Computed values

PtZr2 in #139 by DFT (PBEsol) → ρ(300 K) 16 micro-ohm cm
Hg4Mg2YLu in #123 by DFT (r2SCAN) → ρ(300 K) 11 micro-ohm cm
shandite-type In2Rh3S2 by DFT (PBEsol) → ρ(300 K) 60 micro-ohm cm
CsPd2As2 in C2/m by DFT (PBEsol) → ρ(300 K) 46 micro-ohm cm
delafossite CoPdO2 in R-3m by DFT (r2SCAN) → ρ(300 K) 5 micro-ohm cm; vs experiment: resistivity 1070 μΩ cm (single crystal, along c, 300 K)
In2Mg3Li in #189 by DFT (PBEsol) → ρ(300 K) 15 micro-ohm cm
Al2Au2Sr in #129 by DFT (r2SCAN) → ρ(300 K) 24 micro-ohm cm
ThS in #194 by DFT (r2SCAN) → ρ(300 K) 29 micro-ohm cm; vs experiment: ThS (cubic, Fm-3m): resistivity 20 μΩ cm (293 K)
YAlC in Cmcm by DFT (r2SCAN) → ρ(300 K) 23 micro-ohm cm
GaCaN in #129 by DFT (PBEsol) → ρ(300 K) 14 micro-ohm cm
RhLi2Si in #216 by DFT (r2SCAN) → ρ(300 K) 11 micro-ohm cm
In2Na in #63 by DFT (r2SCAN) → ρ(300 K) 47 micro-ohm cm
IrRhSc2 in #225 by DFT (PBEsol) → ρ(300 K) 5 micro-ohm cm
Be2PtNi in #225 by DFT (PBEsol) → ρ(300 K) 6 micro-ohm cm
SrNiP in P63/mmc by DFT (r2SCAN) → ρ(300 K) 20 micro-ohm cm
Ru2CaP2 in #139 by DFT (r2SCAN) → ρ(300 K) 20 micro-ohm cm